Calculated properties

formula  space group  case  functional  cell volume per atom [A^3/atom]  experiment
NbW4TiC6  P-6m2  -  GGA-PBEsol  10.5  -
tetragonal ReCs3O4  I-42m, no. 121  -  MACE-MPA-0 (machine-learned potential)  24.7  -
tetragonal ZnMoSc2  P4/mmm, no. 123  -  GGA-PBEsol  17.8  -
tetragonal Cr7Mo  I4/mmm, no. 139  (001) in-plane biaxial strain of -2%  GGA-PBEsol  11.4  -
Al4NP2As  Pmm2  -0.5% uniaxial strain along [001]  GGA-PBEsol  17.8  -
trigonal Zn2Ca2O2SeTe  P3m1, no. 156  -  GGA-PBEsol  19.6  -
MgCdPd3Si  R3m  -1.6% uniaxial strain along [1-100]  MACE-MPA-0 (machine-learned potential)  16.4  -
hexagonal Sn2CGe  P63mc, no. 186  (10-10) in-plane biaxial strain of -2.4%  PET-OMat-S (machine-learned potential)  22.2  -
orthorhombic GeSi5  Imm2, no. 44  pressure: 6 GPa  PET-OMAD-S (machine-learned potential)  19.2  -
orthorhombic Li2Rb2TeSe  Imma, no. 74  +1% uniaxial deformation along [001]  mBEEF  29.9  -
zinc-blende InSb  F-43m, no. 216  (111) in-plane biaxial strain of +4.5%  vdW-DF3-opt1  37.0  unstrained InSb (F-43m): volume 34.12 Å³/atom (diffraction)
Ba2Ca2Au4AsP3  Cm  -  r²SCAN  23.6  -
monoclinic MoW2Ta  Pm, no. 6  -  HSE12s  16.1  -
rhombohedral NbHfBN  R3m, no. 160  -  GAM  11.9  -
hexagonal In3Ni2ZnMg3  P-62m, no. 189  -  optB88-vdW  17.9  -
MgZn2O3  I4/mmm  at 4.5 GPa  GGA-PBEsol  9.4  -